Calculated properties

Q: What does hybrid DFT (HSE06) give for PdB [No. 63] (remark: without LO-TO splitting)?
A: The highest phonon wavenumber at q = 0 (without LO–TO splitting) is 870 cm-1.

Task: estimate the SCAN result for MgGeF6 [Fm-3m] (on the lattice of MgTiF6).
Answer: theoretical direct band gap 6.245 eV

Task: estimate the hybrid DFT (HSE06) result for Au5Pb [No. 155].
Answer: average DOS within approximately ±0.2 eV of the Fermi level 0.238 states/eV per atom

Task: estimate the DFT (PBEsol) result for Hf2Ti3Ir [No. 166].
Answer: average volume per atom 17.5 Å3/atom

Task: estimate the hybrid DFT (HSE06) result for YCo2BSi [No. 107] (remark: without LO-TO splitting).
Answer: highest phonon wavenumber at q = 0 (without LO–TO splitting) 491 cm-1

Q: What does MS-B86bl give for ZrGa2Ge [No. 123] (remark: doubtful)?
A: The mean carrier speed at the Fermi energy is 6.775 10⁵ m/s.

Task: estimate the hybrid DFT (HSE06) result for Mg2PtAl [P63/mmc] (remark: without LO-TO splitting).
Answer: highest phonon wavenumber at q = 0 (without LO–TO splitting) 344 cm-1

Task: estimate the hybrid DFT (HSE06) result for MoIr [No. 123].
Answer: average volume per atom 14.5 Å3/atom
Measurements on MoIr (Pmma) find a volume of 14.64 Å³/atom (diffraction).

Q: What does hybrid DFT (HSE06) give for Na2MnSnS4 [No. 82] (with the lattice vectors of Na2MnSnSe4) (remark: doubtful: it relaxed to a cell whose proportions differ from the given one's by over 8%)?
A: The largest single-site spin moment (m_max) is 4.551 μ_B.

Q: What does AM05 give for CaZnTe2 [No. 162]?
A: The average volume per atom is 27.9 Å3/atom.

Q: What does DSH give for zinc silicon nitride [No. 160] (P = 10 GPa)?
A: The theoretical direct band gap is 2.591 eV.

Q: What does r2SCAN+D3(BJ) give for ordered InSe0.25S0.75 [No. 8] (remark: without LO-TO splitting)?
A: The highest phonon wavenumber at q = 0 (without LO–TO splitting) is 310 cm-1.

Q: What does AM05 give for GeAlGaO4 [No. 9]?
A: The average electron effective mass is 1.07 mₑ.

Task: estimate the hybrid DFT (HSE06) result for Mg2Zn2SnPbO8 [No. 12].
Answer: theoretical direct band gap 2.962 eV

Q: What does HISS give for TaPd2In [No. 123]?
A: The theoretical bandgap is 0.00 eV.

Q: What does WC give for D022 MoNi3 [No. 139]?
A: The average DOS within approximately ±0.2 eV of the Fermi level is 0.757 states/eV per atom and the mean carrier speed at the Fermi energy is 3.065 10⁵ m/s.

Task: estimate the OFR2 result for Ti3Mo2Cu [No. 123].
Answer: theoretical bandgap 0.00 eV

Task: estimate the DFT-LDA result for InGa3Se4Te2 [Cm].
Answer: theoretical bandgap 0.39 eV

Task: estimate the r2SCAN+rVV10 result for In4SnO8 [No. 12] (uniaxial [001] strain of -0.8%).
Answer: average volume per atom 13.7 Å3/atom

Task: estimate the r2SCAN+rVV10 result for AsGaO2S [No. 99].
Answer: theoretical direct band gap 2.278 eV

Task: estimate the r2SCAN+D3(BJ) result for Sr3Sc4O9 [No. 146] (remark: doubtful).
Answer: mh* (harmonic average over directions) 3.286 mₑ

Task: estimate the DFT (PBEsol) result for Li2AgSbS4 [No. 121].
Answer: arithmetic mean of the Voigt and Reuss shear moduli 13.07 GPa, aggregate Young's modulus Y (VRH) 35.23 GPa, single-crystal elastic constant C11 53.54 GPa, single-crystal elastic constant C12 39.66 GPa and single-crystal elastic constant C13 31.79 GPa

Q: What does hybrid DFT (HSE06) give for ZnGa2SiAs4 [I-42m] (-2% biaxial strain in the (100) plane)?
A: The lowest q = 0 optical phonon frequency ν_opt (minus sign if imaginary) is 78.23 cm-1.

Q: What does PBE0 give for Ti3SnO8 [C222]?
A: The average volume per atom is 11.9 Å3/atom.